First-principles data

copper(I) gallium oxide (CuGaO2) in P3m1 by rSCAN -> near-Fermi-level density of states (DOS, window half-width ≈ 0.2 eV) 0.334 states/eV per atom, Fermi-surface average of v_F 1.713 10⁵ m/s, near-E_F spin polarization -57.08 %, highest spin moment of any atom 0.180 μ_B
CdZnSSe in P3m1, -0.8% uniaxial strain along [0001] by GGA-PBEsol -> a 4.026 Å, unit-cell edge length c 6.675 Å, density 5.120 g/cm³, average nearest-neighbor distance 2.438 Å, minimum first-shell coordination distance d_min of Cd 2.504 Å, d_max from Cd to its first coordination shell 2.575 Å
HfTi5N6 in C2/m, +1.6% biaxial strain in the (010) plane by DFT-LDA -> average volume per atom 10 A^3/atom
L21 Ni2MgSn by GGA-PBEsol -> near-Fermi-level density of states (DOS, window half-width ≈ 0.2 eV) 0.490 states/eV per atom, Fermi-surface average of v_F 6.584 10⁵ m/s
Co3TlN in Pm-3m, in the ferromagnetic phase by GGA-PBEsol -> total magnetic moment per atom 0.5 μB per atom
LiSbS2 in P-3m1 by PET-MAD-S 1.6+D3(BJ) (machine-learned potential) -> incompressibility 48 GPa
cubic lead hafnium oxide by AM05 -> average volume per atom 14 A^3/atom; vs observed: PbHfO3 (Pbam): volume 13.97 Å³/atom (diffraction)
BaFe2Al2O7 in C2/c by PBE+U -> a 13.73 Å, b-axis length 9.494 Å, unit-cell edge length c 5.769 Å, lattice angle β of the conventional cell 104.8 deg
GeSi5C6 in P3m1 by HSE06@PBE -> calculated VBM–CBM gap 2.6 eV
B1 silver monochloride, +3% axial strain in the [001] direction by GGA-PBE -> calculated lowest direct band-gap energy E_dir 2.986 eV; vs observed: unstrained AgCl (Fm-3m): smallest direct gap 5.15 eV
NaAuCl2 in P3m1 by GGA-PBE (remark: without LO-TO splitting) -> highest-frequency Γ mode without LO–TO splitting 223 cm^-1
PdAu2InSn in P3m1 by PET-OMat-S (machine-learned potential) (remark: without LO-TO splitting) -> highest-frequency Γ mode without LO–TO splitting 151 cm^-1
LiGaNb2O6 in Pmm2, at a pressure of 8 GPa by HSE06 hybrid DFT -> calculated VBM–CBM gap 0.0 eV
Ni2VSi in Pmm2 by PET-OMat-S (machine-learned potential) -> Hill shear modulus 52.25 GPa, VRH Young's modulus 143.9 GPa, Poisson's ratio (Voigt–Reuss–Hill average) 0.377, polycrystalline longitudinal sound velocity 6.131 km/s, shear sound speed (polycrystalline) 2.726 km/s, Debye temperature (elastic) 404.6 K
ReMoO5 in Cc, at 4 GPa by GGA-PBE -> a 12.68 Å, b-axis length 4.797 Å, unit-cell edge length c 5.388 Å, density 7.497 g/cm³, average nearest-neighbor distance 1.879 Å, minimum first-shell coordination distance d_min of Re 1.838 Å
Cd2HgSTe2 in Imm2, -1.6% axial strain in the [001] direction by r2SCAN meta-GGA -> calculated VBM–CBM gap 0.5 eV